Al3PSb2 (P3m1, No. 156), neutral Va_Al defect (site 3 of 6), 36 atoms/cell by r2SCAN → maximum spin magnetic moment on a single atom 0.384 μB
CmCl3 (P63/m, No. 176) by HSE06 → maximum spin magnetic moment on a single atom 6.783 μB
Li2ReBr6 (P-31m, No. 162), two-dimensional structure, layer number N = 1 by rVV10 (remark: not the ground state) → maximum spin magnetic moment on a single atom 2.133 μB
RbTmO2 (R-3m, No. 166), (11-20) surface plane, t_film = 3.4 Å by mBEEF → maximum spin magnetic moment on a single atom 1.824 μB
GdSF (P4/nmm), neutral F vacancy, 24-atom cell by DD-r2SCANH (remark: doubtful) → maximum spin magnetic moment on a single atom 6.806 μB
PtCoO2 delafossite, W_Pt defect, 1 out of 7 by vdW-DF-cx (remark: doubtful: differences from other cells or methods may come from unequal k-meshes, smearings or other settings) → maximum spin magnetic moment on a single atom 0.714 μB
VMoO5 (P4/n, No. 85) by optB88-vdW → maximum spin magnetic moment on a single atom 0.856 μB [measured: ordered moment = 0.41 μB (for V, 2 K, neutron powder diffraction)]
K2AgVSe4 (Fddd, No. 70), (100) surface plane, t_film = 7.3 Å by HSE06 → maximum spin magnetic moment on a single atom 2.353 μB
La3MnGaS7 (P63, No. 173) by TASK (remark: not the ground state) → maximum spin magnetic moment on a single atom 4.489 μB
TiCl3, two-dimensional structure by AM05 → maximum spin magnetic moment on a single atom 0.914 μB
Ti2RhNiSb2 (R3m), (11-20) surface, 4.2 Å film by PBEsol → maximum spin magnetic moment on a single atom 0.403 μB
Sr3CoPtO6 (R-3c, No. 167) by r2SCAN+rVV10 → maximum spin magnetic moment on a single atom 2.606 μB
2H-AgNiO2 (P63/mmc, No. 194), neutral F_i defect, 32 atoms/cell by HSE06 (remark: doubtful: the cells may differ in a second way, such as a distortion that only some of them made, so their differences needn't come from the stated change) → maximum spin magnetic moment on a single atom 1.685 μB
ScNiNO (Pmmm) by r2SCAN → maximum spin magnetic moment on a single atom 1.526 μB
Li3SbNi2O6 (C2/m) by vdW-DF-cx → maximum spin magnetic moment on a single atom 1.516 μB [measured: ordered moment = 1.62 μB (for Ni, low-temperature neutron powder diffraction)]
SrSnF6 (R-3, No. 148), neutral Va_F defect, 32 atoms/cell by DD-RSH-CAM (remark: doubtful: differences from other cells or methods may come from unequal k-meshes, smearings or other settings) → maximum spin magnetic moment on a single atom 0.175 μB
Ba2LaRuO6 (R-3, No. 148) by mTASK (remark: not the ground state) → maximum spin magnetic moment on a single atom 2.253 μB [measured: Ba2LaRuO6 (P-1): ordered moment = 1.96 μB (powder, for Ru, neutron diffraction)]
MoInO4 (P21/c, No. 14) by r2SCAN → maximum spin magnetic moment on a single atom 0.892 μB
Gd2Si2O7 (C2/m, No. 12) by BEEF-vdW → maximum spin magnetic moment on a single atom 6.761 μB
Ca2LaRuO6 (Pc) by TM (remark: not the ground state) → maximum spin magnetic moment on a single atom 1.985 μB
SrMnAsO6 (P312, No. 149) by HSE06 → maximum spin magnetic moment on a single atom 2.540 μB
orthorhombic CuGeO3 by HSE12 (remark: not the ground state) → maximum spin magnetic moment on a single atom 0.802 μB
VSn2PtS8 (Cm, No. 8), two-dimensional structure, 2L by HSE06+D3(BJ) → maximum spin magnetic moment on a single atom 1.128 μB
BaSrLa2CoTe2O12 (R3, No. 146) by B3PW91 → maximum spin magnetic moment on a single atom 2.708 μB